| formula | symmetry | case | functional | remark | atomic volume [Å³ per atom] | measured |
|---|---|---|---|---|---|---|
| SnV₂ | I4/mmm | (100) plane strained biaxially by +1% | hybrid DFT (HSE06) | - | 15.6 | - |
| rock-salt ScSe | Fm-3m | +1% biaxial strain in the (001) plane | MS1 | - | 21.0 | unstrained ScSe (Fm-3m): volume 20.09 Å³/atom (diffraction) |
| AuAg | P-3m1 | - | PET-OMat-S (machine-learned potential) | - | 17.9 | - |
| Mn | R3̄m | (0001) plane strained biaxially by +1% | hybrid DFT (HSE06) | doubtful: the cell may not be fully relaxed | 10.3 | unstrained Mn (I-43m): volume 12.20 Å³/atom (diffraction) |
| Ga₃InAs₂Sb₂ | Amm2 | at 4 GPa | PET-OMAD-S (machine-learned potential) | - | 25.3 | - |
| AlGa₃Sb₄ | Amm2 | - | DFT (r2SCAN) | - | 29.0 | - |
| wurtzite AlN | P6₃mc | -1% [0001] uniaxial strain | DFT (LDA) | - | 10.2 | unstrained AlN (P63mc): volume 10.43 Å³/atom (diffraction) |
| Ga2SeS | P3m1 | +1.5% uniaxial strain along [1-100] | r2SCAN+D3(BJ) | - | 23.2 | - |
| MoZrSi | P6̄2m | - | DFT (LDA) | - | 16.2 | - |
| CaMg5Sb4 | P-3m1 | - | DFT (PBEsol) | - | 26.8 | - |
| Eu2FeH6 | Fm-3m | -1% biaxial strain in the (001) plane | MACE-MPA-0 (machine-learned potential) | - | 10.4 | - |
| PdCoBa₂N | P4/mmm | - | DFT (PBEsol) | - | 22.0 | - |
| KNO₂ | Cm | - | DFT (PBEsol) | - | 18.4 | volume 18.41 Å³/atom (diffraction) |
| Ta₄P₄TeSe₃ | C2 | - | SG4 | - | 17.4 | - |
| CsNbCl6 | R-3 | at 6 GPa | DFT (PBEsol) | - | 22.5 | - |
| InAuCu2Sn8 | I4/mmm | - | MACE-MPA-0 (machine-learned potential) | - | 26.0 | - |
| BeZnPbSiAs4 | I-4 | - | DFT (PBEsol) | - | 22.2 | - |
| In3Sn | I4/mmm | - | DFT (r2SCAN) | - | 26.6 | - |
| NaCsC₂ | Pmmn | - | DFT (r2SCAN) | - | 23.4 | - |
| Mg₂Pt | Fm3̄m | - | DFT (r2SCAN) | - | 20.1 | - |
| GaSr₂Si₃ | Pmm2 | - | HISS+SOC | - | 23.0 | - |
| B1 TaC | - | - | hybrid DFT (HSE06) | - | 11.0 | volume 11.04 Å³/atom (diffraction) |
| PbMg₃Se₄ | I4̄2m | - | r2SCAN+D3(BJ) | - | 28.8 | - |
| Zn₄Hg₄Se₇S | P1 | - | DFT (r2SCAN) | - | 25.4 | - |